DFT results

orthorhombic Al$_2$MgO$_4$ [Imma, No. 74] by PBE0@PBE → theoretical E$_g$^dir 7.059 eV
monoclinic AlB$_3$N$_4$ [Pm, No. 6], +2% uniaxial strain along [100], other dimensions held by HSE06@PBE → theoretical E$_g$^dir 5.035 eV
hexagonal LiAgSO$_4$ [P6$_3$, No. 173] by HSE06@PBE → theoretical E$_g$^dir 4.594 eV
wurtzite ZnTe by GW (G0W0 from PBEsol) → theoretical E$_g$^dir 2.252 eV; vs experimental value: ZnTe (P63mc): band gap 2.3 eV (nanostructure, micro-photoluminescence of single nanowires at room temperature)